- atomic He (one atom) on free-standing graphene with a single-ring hexavacancy lined by 6 N atoms in place of its rim carbons: RPBE-D3(0) on r²SCAN+rVV10 geometries (remark: r2SCAN+rVV10 missed its lab check on the few such cases measured) energy of physisorption (negative if energetically favourable) -0.032 eV
- 4H-SiC in P63mc, hexagonal, Ta_C, 4H phase, Ta displaced from the quasi-cubic C site on relaxation, +1 charge state, 1×10²⁰ defects per cm³, without phonon-electron scattering, isotropic average: HSE06 (partly with r²SCAN force constants) + T-matrix and Boltzmann transport (remark: the same calculation in r2SCAN missed its lab check on dopants that give free carriers; the defect's scattering is probably a little low; from a small supercell, whose images affect the defect strongly) LTC at 300 K with a 20 nm boundary MFP 21.1 W/(m·K), LTC at 300 K with a 100 nm boundary MFP 37.4 W/(m·K), LTC at 300 K with a 1000 nm boundary MFP 52.9 W/(m·K)
- antipolar Pbca HfO2 co-doped with 6.25% La and 6.25% Sc on the cation sublattice and charge-compensated by 3.12% vacancies on the O sublattice, no applied stress, one SQS realization with cell contents Hf28La2Sc2O62: GGA-PBEsol (remark: not checked against measurements) smallest pseudocubic lattice constant 5.009 angstrom, intermediate pseudo-cubic cell parameter 5.098 angstrom, long-axis lattice parameter of the pseudocubic cell 5.239 angstrom
- 4-atom Ir cluster on the bare RuO2(110) surface, energetically preferred flat adsorption geometry: GGA-PBEsol (remark: the slab's magnetism may be an artefact) d_min(Ir-Ir) in the cluster 2.36 angstrom, d_min(O_surf) 1.92 angstrom, net Bader charge of the cluster 1.28 e, total Hirshfeld spin moment of the cluster 0.4 μ_B, adhesion energy relative to the free cluster frozen in its supported geometry (positive = bound) 9.21 eV
- β-Si3N4, C_Si–C_Si pair, charge -4, C1 but nearly Cs symmetry, local vibrational mode: the 3rd highest of 5 found about its light atoms: r²SCAN (remark: the structure may be metastable in r2SCAN; further local modes may be missing; may lie within the host's longitudinal optical band) ¹²C→¹³C isotope shift of the harmonic frequency with both defect C atoms substituted -24.3 cm-1
- Sc3Rh5B2 in P4/mbm, tetragonal: r²SCAN length of lattice vector a 9.447 angstrom, c-axis length 3.091 angstrom; vs experiment: a = 9.419, c = 3.085 Å
- one Zn atom on unsupported monolayer 1H-MoS2 with a 21.8° tilt boundary of pentagon-heptagon pairs, S-S bonded: HSE06+rVV10 on r²SCAN+rVV10 geometries (remark: the same calculation in r2SCAN+rVV10 missed its lab check) binding energy at the global-minimum site with respect to the free atom, positive if bound 1.06 eV, energy change from an adatom on the pristine sheet to the most stable site -0.85 eV
- bixbyite In2O3, P_In, 1 × 10²⁰ cm⁻³ defects in the +2 charge state on C2 indium sites, relaxation time approximation at 300 K, excluding phonon scattering by free carriers: r²SCAN + T-matrix and Boltzmann transport (remark: this method missed its lab check on dopants that give free carriers; the defect's scattering is probably a little low) frequency below which phonons contribute 50% of κL 1.2 THz, phonon mean free path at 50% cumulative thermal conductivity 150 nm
- SrPd3O4 in Pm-3n, cubic, r2SCAN-relaxed structure: r²SCAN (remark: it has a gap, or nearly one, in some functional, so may be no metal) average Fermi velocity 2.08 ×10⁵ m/s
- N2 over hydroxylated h-La2O3(0001) (hexagonal, 10.0 OH per nm²), adsorbed as the whole molecule, 0.83 per square nanometre: HSE06-D3//r²SCAN+rVV10 (remark: not checked against measurements; one of several forms of this termination; the surface is metastable, as it has a lower form) electronic adsorption energy ΔE_ads, exothermic negative -0.21 eV
- a regular C-C bond with added F near the interface of SiO2 on the polar faces of 4H-SiC (model 4), 1.1 Å into the 4H-SiC from interface 1, the Si face, (0001), of 4H-SiC against SiO2: TASK (remark: one site in one model; shallow levels aren't counted; the passivant doesn't stay bonded at the defect; the defect moves or rebonds away from this site) thermodynamically stable charge state with EF at the 4H-SiC valence band maximum 1 e, defect charge state with the Fermi level at the conduction band edge of 4H-SiC -1 e
- an adlayer of CH3C on Ni/Si-terminated NiSi(111), 1.16 nm² cell: rev-vdW-DF2 (remark: the surface itself rearranges; at best metastable in rev-vdW-DF2; a forced packing, past saturation) work function at a coverage of 11.2 per nm² 3.58 eV, average QTAIM (Bader) charge per adsorbate at 11.2 nm⁻² -1.49 e